Calculated properties

We ran HSEsol on SrCa2P2 [P63/mmc] and found that its average volume per atom is 28.4 Å^3/atom.
When KCuZrF7 [Cmcm] is calculated with r2SCAN, the average volume per atom is 13.3 Å^3/atom. In the lab, KCuZrF7 (Cmcm) shows a volume of 13.39 Å³/atom (diffraction).